With PBE+D3, we obtain for rock-salt ZnO (space group Fm-3m) a volume of 10.0 Å³/atom. In experiments on ZnO (P63mc), the volume is 11.90 Å³/atom (293 K, diffraction).